## rhombohedral K4ZnP2 [R-3m], (0001) in-plane biaxial strain of +0.5%
DFT (PBE) results
cell volume per atom: 34.4 Å³/atom
experiment: unstrained K4ZnP2 (R-3m): volume = 34.53 Å³/atom (diffraction)